Simulation summary

PtNi₅ in #12, (100) face, d_slab = 18.4 Å by PBEsol → vacuum work function 5.23 eV
HfMoAs₂ in #44, (010) face, d_slab = 5.3 Å by PBEsol → vacuum work function 4.45 eV
CoSi2, (111) film, about 9 Å thick by r2SCAN → vacuum work function 5.28 eV
Sr (strontium) in #229, (001) face, d_slab = 11.7 Å by PBEsol → vacuum work function 2.54 eV [observed: Sr (Fm-3m): work function 2.59 eV (experimental value quoted from Michaelson's 1977 compilation)]
FeCo₄ in #139, (110) face, d_slab = 5.2 Å by PBEsol → vacuum work function 4.76 eV
Ga, (0001) film, about 12 Å thick, with Al for the outermost Ga by vdW-DF2 → vacuum work function 4.23 eV
TiPt3, (111) film, about 9 Å thick, with Pd for the outermost Pt by PBEsol → vacuum work function 5.10 eV
Au₃Mg₂ in #164, (0001) face, d_slab = 11.2 Å by PBEsol → vacuum work function 3.61 eV